| Crystal | Symmetry | Case | Functional | Remark | Result |
|---|---|---|---|---|---|
| Hf4Al4Mg3Y4CaO24 | No. 82 | - | an estimate of Ce³⁺'s light (PBEsol ΔSCF and a learned potential's force constants) | - | estimated Ce³⁺ Stokes shift 0.16 eV; estimated bandwidth of each component of the Ce³⁺ emission doublet at room temperature 170 meV |
| AlVFe2 | No. 216 | - | DFT (r2SCAN) | - | volume per atom 12.8 Å³/atom |
| CdK2Te2 | No. 72 | neutral Cd vacancy (V_Cd), Cd-rich conditions | r2SCAN+rVV10 | - | defect formation enthalpy ΔHf 2.44 eV |
| Ti2PtSr3O9 | No. 165 | - | DFT (r2SCAN) | - | magnetization M 0.00 μB per atom |
| Ba2Na2CsH5I2 | No. 139 | - | hybrid DFT (HSE06) | - | calculated Eg^dir 4.17 eV |
| Ti4GdC2O4 | No. 13 | (101)-oriented surface | DFT (r2SCAN) | - | E_vac − EF 2.40 eV |
| Pb2Ho2O7 | Fd-3m | - | hybrid DFT (HSE06) | 4f levels left out | calculated band gap 2.27 eV |
| HfPb2O4 | No. 139 | - | DFT (r2SCAN) | - | magnetization M 0.00 μB per atom |
| YLiK2H6 | No. 225 | - | r2SCAN+U ΔSCF, scaled to measurement | - | estimated lowest 4f→5d absorption energy of Ce³⁺ 2.11 eV |
| InPdTh | No. 189 | H interstitial defect (H_i) | DFT (r2SCAN) | - | H binding energy (one added atom) 0.37 eV; relaxation volume Ω_rel of an interstitial hydrogen atom 3.7 Å^3; total magnetic moment of the cell with one extra H atom relative to the pristine cell 0.00 μB |
| V14CsS4 | No. 123 | - | DFT (r2SCAN) | the magnetic order is undecided | magnetization M 0.05 μB per atom |
| InPt2Sc | No. 194 | He interstitial defect (He_i) | DFT (r2SCAN) | - | He binding energy (one added atom) -1.59 eV; relaxation volume Ω_rel of an interstitial helium atom 3.4 Å^3; total magnetic moment of the cell with one extra He atom relative to the pristine cell 0.00 μB |